{"compound": "Au3Co2Fe2", "space_group": "I4mm, tetragonal", "system": "constrained to the Fe2Co2Ni3 lattice", "method": "PBE", "average nearest-neighbor distance ⟨dNN⟩ [Å]": 2.411, "mean distance between the gold site and the 12 closest atoms [Å]": 2.586}
{"compound": "TaSbS5", "space_group": "Cmcm", "method": "PBEsol", "density of states within about 0.4 eV of the Fermi energy [states/eV per atom]": 0.619}
{"compound": "In5PAs4", "space_group": "I-4, tetragonal", "system": "biaxially strained by -2% in the (001) plane", "method": "SevenNet-0 (machine-learned potential)", "energy relative to the unstrained structure [meV per atom]": 4.753, "average in-plane normal stress (+ tensile, − compressive) [GPa]": -1.351}
{"compound": "NaCs2I3", "space_group": "P-3m1, trigonal", "method": "LAK", "atomic volume [Å³ per atom]": 49}
{"compound": "cubic HfSrO3", "space_group": "Pm-3m, cubic", "method": "PBEsol", "G_Hill [GPa]": 105.7, "Hill Young's modulus EH [GPa]": 264.2, "C11 [GPa]": 375.5, "C12 [GPa]": 76.35, "C44 [GPa]": 83.50, "measured": "HfSrO3 (orthorhombic perovskite, Pnma): shear modulus 87.9 GPa (ceramic, 298 K, 91% dense, ultrasonic pulse-echo), Young's modulus 220 GPa (ceramic, 298 K, 91% dense, ultrasonic pulse-echo)"}
{"compound": "GeHfO3", "space_group": "Pm-3m, cubic", "method": "PBE", "ν_VRH": 0.298, "polycrystalline longitudinal sound velocity [km s⁻¹]": 6.110, "polycrystalline transverse sound velocity [km s⁻¹]": 3.280, "ΘD (elastic) [K]": 457.1}
{"compound": "AlB7N6Sb2", "space_group": "Pm, monoclinic", "method": "PBE+D3(BJ)", "atomic volume [Å³ per atom]": 13}
{"compound": "AuTeI", "space_group": "P21/c, monoclinic", "system": "biaxially strained by +1.5% in the (010) plane", "method": "SevenNet-l3i5+D3(BJ) (machine-learned potential)", "remark": "doubtful: it relaxed to a cell whose proportions differ from the given one's by over 8%", "energy relative to the unstrained structure [meV per atom]": 1.275, "average in-plane normal stress (+ tensile, − compressive) [GPa]": 0.443}
{"compound": "PdTiGe2", "space_group": "Pmn21, orthorhombic", "system": "strained +1.12% in shear between [001] and [100]", "method": "PBE", "density of states within about 0.2 eV of the Fermi energy [states/eV per atom]": 0.346}
{"compound": "cubic perovskite TiPbO3", "system": "under 2.5 GPa pressure", "method": "PBEsol", "atomic volume [Å³ per atom]": 12, "measured": "TiPbO3 (P4mm) at ambient pressure: volume 12.66 Å³/atom (90 K, diffraction)"}
{"compound": "PtWTa2Se8", "space_group": "P3m1, trigonal", "method": "LDA", "remark": "doubtful: it includes the strain energy of another functional's geometry", "E_form [eV per atom]": -0.5}
{"compound": "ZnLi", "space_group": "Fd-3m, cubic", "method": "PET-OMat-S (machine-learned potential)", "polycrystalline longitudinal sound velocity [km s⁻¹]": 4.180, "polycrystalline transverse sound velocity [km s⁻¹]": 2.393, "ΘD (elastic) [K]": 324.0}
{"compound": "NiAgLa4O8", "space_group": "Cmmm, orthorhombic", "method": "r2SCAN", "largest local spin magnetic moment μ_spin [μ_B]": 1.340}
{"compound": "WSnO5", "space_group": "Amm2, orthorhombic", "system": "biaxially strained by +1% in the (010) plane", "method": "PBEsol", "energy relative to the unstrained structure [meV per atom]": 3.597, "average in-plane normal stress (+ tensile, − compressive) [GPa]": 4.013}
{"compound": "Al2ScLaO6", "space_group": "I-42m, tetragonal", "method": "r2SCAN", "lowest ω_opt(Γ) (< 0 if imaginary) [1/cm]": -210.1}
{"compound": "In3GaTe4", "space_group": "P3m1", "method": "PET-OMAD-S+D3(BJ) (machine-learned potential)", "E_form [eV per atom]": -0.2}